We ran DFT-PBEsol on LiTaO$_{3}$ (lithium tantalum oxide) (space group Cmcm, #63) and found that its lowest Γ-point phonon frequency excluding acoustic modes (imaginary reported as negative) is 66.18 cm⁻¹, its mean high-frequency relative permittivity is 3.263 and its directionally averaged long-wavelength refractive index is 1.806. Experiment gives LiTaO3 (R3c) an electronic permittivity of 4.53 (single crystal, along c, 300 K, infrared reflectivity fit) and a refractive index of 2.18 (single crystal, at 633 nm, listed as n0).
When TaWSSe$_{3}$ (space group P3m1, #156) (biaxial ε$_{∥}$ = -2.4%, (11-20) plane) is calculated with rVV10, the lattice parameter a is 3.344 Å, the cell length c is 12.47 Å, the crystallographic density D$_{x}$ is 8.559 g cm⁻³, the mean nearest-neighbor separation is 2.537 Å, the shortest Ta–X distance (X in the first shell) is 2.587 Å and the distance from Ta to its farthest first-shell neighbor is 2.613 Å.
When PbSrHf$_{2}$O$_{6}$ (lead strontium hafnium oxide) (space group P4/mmm, #123) is calculated with DFT (r2SCAN), the cell volume per atom is 13.9 Å^3/atom.
When Pb$_{3}$ZrTi$_{2}$O$_{9}$ (lead zirconium titanium oxide) (space group P4mm, #99) is calculated with LAK (remark: doubtful: it includes the strain energy of another functional's geometry), the formation energy is -2.73 eV/atom.
When CsLuScCAs (space group P4$_{2}$mc, #105) is calculated with B3LYP, the theoretical E$_{g}$ is 1.74 eV.
We ran MACE-MPA-0 (machine-learned potential) on ZnCd3Te4 (space group P-43m) (-3.6% uniaxial strain along [110]) and found that its cell volume per atom is 34.4 Å^3/atom.
When ScNbH$_{2}$ (scandium niobium hydride) (space group Pmmm, #47) (biaxial ε$_{∥}$ = +1.2%, (100) plane) is calculated with DFT-PBE, the lowest Γ-point phonon frequency excluding acoustic modes (imaginary reported as negative) is 143.3 cm⁻¹.
When Cu$_{2}$O (copper oxide) (space group Pn-3m, #224) (uniaxial strain ∥ [111]: +3%) is calculated with DFT-PBEsol, the strain energy is 0.227 meV per atom and the uniaxial normal stress (compression negative) is 0.128 GPa.
When Mn$_{2}$OSe (space group P-4m2, #115) is calculated with DFT-PBEsol, the lattice parameter a is 3.647 Å, the cell length c is 4.711 Å, the crystallographic density D$_{x}$ is 5.428 g cm⁻³ and the mean nearest-neighbor separation is 2.079 Å.
When rock-salt ScN (space group Fm-3m) is calculated with DFT-PBE (remark: without LO-TO splitting), the ω$_{max}$(Γ) is 283 cm⁻¹. Experiment gives ScN (Fm-3m) a highest zone-centre phonon of 340.7 cm⁻¹ (film, spectroscopic ellipsometry).
We ran DFT (r2SCAN) on V$_{12}$AlSn$_{3}$ intermetallic (space group Pmmm, #47) (under 10 GPa) (remark: doubtful) and found that its electronic DOS in a window of about ±0.4 eV centered on the Fermi energy is 1.112 states/eV per atom.
When SrPbTi$_{2}$O$_{6}$ (strontium lead titanium oxide) (space group P4/mmm, #123) is calculated with DFT-PBE (remark: doubtful), the hole effective mass (harmonic mean over directions) is 1.464 m₀.
We ran DFT-PBE on Hf5GaSn3 (space group P63/mcm) (remark: doubtful: it includes the strain energy of another functional's geometry) and found that its formation energy is -0.46 eV/atom.
We ran DFT (LDA) on ZrS$_{2}$ (zirconium sulfide) (space group Fm-3m, #225) (remark: doubtful: it includes the strain energy of another functional's geometry) and found that its formation energy is -1.48 eV/atom. As measured, ZrS2 (P-3m1) has a formation enthalpy of -1.956 eV/atom (298 K).
We ran MACE-MPA-0 (machine-learned potential) on CsAuSe (cesium gold selenide) (space group Cmcm, #63) (biaxial ε$_{∥}$ = +1.5%, (001) plane) and found that its cell volume per atom is 39.9 Å^3/atom. Experimentally, unstrained CsAuSe (Cmcm) has a volume of 35.34 Å³/atom (diffraction).
We ran DFT-PBEsol on SnGe$_{2}$ (tin germanide) (space group P-3m1, #164) (remark: doubtful) and found that its electronic DOS in a window of about ±0.2 eV centered on the Fermi energy is 0.059 states/eV per atom.
When Ga2O3 (space group Pbcn) is calculated with DFT-PBE, the electron effective mass m* is 0.21 m₀. Measurements on Ga2O3 (β, C2/m) find an electron mass of 0.28 m_e (isotropic average, n-type, optical Hall effect).
We ran HSE06@PBE on berlinite AlPO$_{4}$ (space group P3$_{2}$21, #154) (sheared by +2.25% between the [0001] and [11-20] axes) and found that its theoretical E$_{g}$ is 7.44 eV. As measured, unstrained AlPO4 (phase not stated) has an optical gap of 8.1 eV.
We ran DFT-PBEsol on CuIn$_{5}$O$_{8}$ (copper indium oxide) (space group F-43m, #216) (uniaxial strain ∥ [001]: +1.5%) and found that its electronic DOS in a window of about ±0.4 eV centered on the Fermi energy is 0.216 states/eV per atom.
We ran r2SCAN+rVV10+SOC on GeIn2Sb2Te7 (space group P3m1) and found that its formation energy is -0.21 eV/atom.
We ran HSE06@PBE on HfSi$_{3}$O$_{8}$ (space group C2, #5) (under 9 GPa) and found that its theoretical min. direct gap is 6.185 eV.
When CdZnS2 (space group P-4m2) (-3% uniaxial strain along [100]) is calculated with DFT-PBE (remark: without LO-TO splitting), the ω$_{max}$(Γ) is 299 cm⁻¹.
When CoCu2Sn (space group P4/mmm) is calculated with DFT-PBE, the cell volume per atom is 13.8 Å^3/atom.
When Ti$_{3}$Ta$_{2}$Rh$_{4}$Cu intermetallic (space group P4mm, #99) is calculated with DFT-PBEsol, the electronic DOS in a window of about ±0.2 eV centered on the Fermi energy is 1.033 states/eV per atom.